Calculated properties

Task: estimate the PBE+D3(BJ) result for fluorite-type LaH2 (Fm-3m).
Answer: single-crystal elastic constant C44 48.16 GPa, polarization-averaged intraband plasma energy 3.938 eV, product of resistivity and electron mean free path, averaged over directions 16.83 10⁻¹⁶ Ω m², isotropic Poisson ratio (VRH) 0.282, v_L (polycrystal) 4.541 km s⁻¹ and polycrystalline transverse sound velocity 2.501 km s⁻¹
Experiment gives LaH2 (Fm-3m) a plasma energy of 3.88 eV (film, ellipsometry).

Q: What does CHGNet 0.3.0 (machine-learned potential) give for nickeline (AsNi) (P63/mmc, #194) (under uniaxial strain of -0.75% in the [0001] direction)?
A: The E_strain is 0.233 meV/atom and the stress along the uniaxial loading direction (positive for tension) is -0.620 GPa.

Q: What does LDA give for Al2Cu (P-3m1, #164)?
A: The N(E) within ~0.2 eV of E_F is 0.218 states/eV per atom.

Task: estimate the PBE result for Co6NbTa (P-6m2, #187).
Answer: mean atomic volume 12.0 Å³ per atom

Q: What does PBE give for rocksalt BaS?
A: The bulk modulus B is 42 GPa.
Experiment gives it a bulk modulus of 55.1 GPa (high-pressure X-ray diffraction).

Task: estimate the PBEsol result for TiHfCO (P4/mmm).
Answer: Debye temperature Θ_D from the average sound velocity 596.5 K

Q: What does PBEsol give for BGaNP (P3m1, #156) (remark: without LO-TO splitting)?
A: The highest Γ-point phonon frequency is 884 1/cm.

Task: estimate the r2SCAN result for ReW (Pm-3m, #221).
Answer: mean atomic volume 15.3 Å³ per atom

Q: What does PET-OMat-S (machine-learned potential) give for Co2RhTa (P4/mmm, #123)?
A: The single-crystal elastic constant C44 is 178.9 GPa, the isotropic Poisson ratio (VRH) is 0.264, the v_L (polycrystal) is 5.716 km s⁻¹, the polycrystalline transverse sound velocity is 3.238 km s⁻¹ and the Debye temperature Θ_D from the average sound velocity is 456.0 K.

Task: estimate the PBEsol result for BrI3Rb4 (Pm-3m, #221).
Answer: hole effective mass (harmonic mean over directions) 1.081 m_e, shear modulus (VRH average) 5.61 GPa, E_VRH 14.49 GPa, maximum phonon frequency at Γ (simulation cell) 86.13 1/cm, energy of mixing ΔE_mix (reference states: RbI and RbBr, both in space group Fm-3m) 11.20 meV/atom and isotropic Poisson ratio (VRH) 0.292

Task: estimate the PBEsol result for fcc Zr (remark: doubtful).
Answer: EPC constant λ 1.300
Experiment gives Zr (P63/mmc) an electron–phonon coupling constant of 0.41 (empirical value).

Task: estimate the MACE-MPA-0 (machine-learned potential) result for Mo2TaTi (P4mm, #99).
Answer: lowest optical-branch frequency at the BZ center (negative for an imaginary mode) 117.4 1/cm

Task: estimate the r²SCAN+D3(BJ) result for Cd3HgS4 (P-4m2, #115).
Answer: hole effective mass (harmonic mean over directions) 0.291 m_e

Q: What does PW91 give for CuMgP (P63/mmc, #194) (remark: doubtful: it includes the strain energy of another functional's geometry)?
A: The formation energy is -0.40 eV atom⁻¹.

Task: estimate the PBEsol result for rocksalt CNb (Fm-3m, #225).
Answer: isotropic Poisson ratio (VRH) 0.236, v_L (polycrystal) 8.681 km s⁻¹, polycrystalline transverse sound velocity 5.104 km s⁻¹ and Debye temperature Θ_D from the average sound velocity 757.2 K
Experimentally, it has a Poisson's ratio of 0.22 (cubic, 293 K) and a Debye temperature of 761 K (NaCl type, calorimetric).

Q: What does revPBE+D3 give for BaCl2 (Fm-3m, #225) (in the unit cell of SrCl2)?
A: The calculated band gap E_g is 6.16 eV.